| compound | space group | case | experiment | theory | remark | result |
|---|---|---|---|---|---|---|
| AgF6GeK | F-43m | - | - | PBE+D3(BJ) | - | formation energy from the elements -2.25 eV/atom |
| Sn3As4 | P63/m | - | - | DFT (PBEsol) | - | density of states N(E) averaged over approximately EF ± 0.4 eV 0.307 states/eV per atom |
| BiFe2O6Ru | R3 | under an applied pressure of 5 GPa | - | PET-OMat-S (machine-learned potential) | not the ground state | atomic volume 11.8 Å3/atom |
| In2N7Sc5 | C2/m | ordering with C2/m symmetry, 38% of pairs unlike | - | PBE0 | - | calculated min. direct gap 3.016 eV |
| HfTiSe4 | P21/m | - | - | r2SCAN meta-GGA | - | formation energy from the elements -1.28 eV/atom |
| ordered ScIn0.5Ga0.5O3 | R3 | - | - | MACE-MPA-0 (machine-learned potential) | - | elastic tensor component C44 66.60 GPa; polycrystalline Poisson's ratio ν (Hill average) 0.309; polycrystalline longitudinal sound velocity 7.006 km/s; transverse wave speed cT in a polycrystalline solid 3.684 km/s; Debye temperature from elastic constants 539.1 K |
| MnO | R-3m | (0001) in-plane biaxial strain of -2% | - | DFT (PBE) | - | magnetic moment 0.00 μB per atom |
| BiSbSnTe4 | - | 2D sheet, uniaxial strain εyy = +3%, y in-plane and ⊥ shortest lattice vector | - | DFT (PBE) | - | conduction band minimum below the vacuum level 4.55 eV |
| GaGe | P6_3/mmc | - | - | DFT (PBEsol) | - | atomic volume 19.8 Å3/atom |
| LiCo2Tl | P63/mmc | - | - | DFT (PBEsol) | - | density of states N(E) averaged over approximately EF ± 0.2 eV 1.083 states/eV per atom; spin polarization P close to the Fermi level -60.43 %; maximum local spin moment 1.395 μ_B |
| wurtzite AsGa | P6_3mc | (0001) in-plane biaxial strain of -1.5% | AsGa (P63mc): highest zone-centre phonon = 267 cm⁻¹ (nanostructure, Raman scattering at room temperature) | PET-OMAD-S (machine-learned potential) | without LO-TO splitting | highest optical phonon frequency at Γ 264 cm-1 |
| EuGe2Pd2 | P4/nmm | - | - | DFT (PBE) | - | formation energy from the elements -0.74 eV/atom |
| ordered Si1.5Ge1.5N4 | Pm | (010) in-plane biaxial strain of +1.5% | - | HSE06@PBE | - | calculated E_gap 4.36 eV |
| ordered Zr0.125Ti0.875Si | Amm2 | - | - | PET-OMAD-S (machine-learned potential) | - | atomic volume 14.8 Å3/atom |
| Au2LiP2 | I4/mmm | - | - | DFT (PBE) | - | unit cell dimension a 4.350 Å; lattice constant c 9.779 Å; density 8.306 g/cm3; nearest-neighbor distance averaged over all atoms 2.541 Å |
| O4SiTi | Cmmm | (001) in-plane biaxial strain of -0.75% | - | vdW-DF-cx | - | atomic volume 9.1 Å3/atom |
| CuAu-ordered GaAlN2 | P-4m2 | +1% biaxial strain in the (001) plane | - | SCAN | - | energy difference ΔE with respect to the unstrained lattice 1.747 meV per atom; average in-plane stress (tensile positive) 2.752 GPa |
| BiCs2SbTe4 | C2/m | - | - | PBE0 | - | calculated min. direct gap 2.456 eV |
| MoSeTe | P-6m2 | (0001) biaxial strain, ε∥ = -2.25%, ε⊥ = 0 | - | PBE+D3(BJ) | without LO-TO splitting | highest optical phonon frequency at Γ 344 cm-1 |
| GeO6Si2 | C222 | (100) in-plane biaxial strain of -2% | - | rigid-ion Morse (force field) | - | energy difference ΔE with respect to the unstrained lattice 7.055 meV per atom; average in-plane stress (tensile positive) -3.773 GPa |
| HfTi3O8 | Cm | +2.4% biaxial strain in the (010) plane, other dimensions held | - | DFT (PBEsol) | doubtful | energy difference ΔE with respect to the unstrained lattice 17.31 meV per atom |
| InN7Sc6 | Immm | uniaxial [010] strain of -3% | - | DFT (PBE) | - | energy difference ΔE with respect to the unstrained lattice 11.31 meV per atom; applied uniaxial stress (σ > 0 for tension) -10.64 GPa |
| ordered GeS0.5Te0.5 | Pm | (001) in-plane biaxial strain of -1.6% | - | DFT (PBE) | - | energy difference ΔE with respect to the unstrained lattice 4.301 meV per atom; average in-plane stress (tensile positive) -1.525 GPa |
| PtS4Sn | P2/m | under an applied pressure of 4 GPa | - | optB88-vdW | - | calculated E_gap 0.23 eV |
| Mo2TaW2 | Fmm2 | - | - | r²SCAN+rVV10 | - | calculated E_gap 0.00 eV |
| GeSi5 | P3m1 | under an applied pressure of 1 GPa | - | Tersoff (force field) | without LO-TO splitting | highest optical phonon frequency at Γ 534 cm-1 |
| ordered In0.5Al0.5P | P-4m2 | - | - | DFT (PBE) | - | atomic volume 23.4 Å3/atom |
| BaCd2P2 | P-3m1 | (0001) in-plane biaxial strain of +1.6% | unstrained BaCd2P2 (P-3m1): band gap = 1.51 eV (extrapolated with Varshni's formula, for 0 K, by photoluminescence) | HSE06 hybrid DFT | - | calculated min. direct gap 1.121 eV |
| wurtzite BN | - | (0001) in-plane biaxial strain of +2.4% | BN (hexagonal (layered), P63/mmc): smallest direct gap = 6.42 eV (film, 300 K, photocurrent excitation spectroscopy) | PBE+D4 | - | calculated min. direct gap 7.905 eV |
| La2ScAlO6 | P4/mmm | - | - | MACE-MPA-0 (machine-learned potential) | - | atomic volume 12.3 Å3/atom |
| MoSe4Sn | P3m1 | - | - | rev-vdW-DF2 | - | atomic volume 23.4 Å3/atom |
| InGaNAs | R3m | - | - | PET-OMat-S (machine-learned potential) | - | polycrystalline shear modulus in the Voigt-Reuss-Hill approximation 24.40 GPa; Young's modulus (Voigt–Reuss–Hill average) 66.00 GPa; elastic tensor component C11 99.10 GPa; elastic tensor component C12 62.96 GPa; elastic tensor component C13 48.95 GPa; elastic tensor component C33 158.2 GPa |